formula, space group, case, experiment, theory, remark, theoretical minimum direct band gap [eV]
half-Heusler TaIrSn, -, -, "smallest direct gap = 2.4 eV (powder, diffuse reflectance)", DFT-HSE06, -, 2.347
Ba2YSbO6, No. 148, -, -, WC, -, 3.949
BeGePAs, No. 24, -, -, DFT-HSE06, -, 1.760
Ga5Al2SbAs6, No. 160, +3% strain applied along the [11-20] axis, -, DFT-r2SCAN, doubtful: the gap is so narrow that the bands may be crossed or inverted, 0.054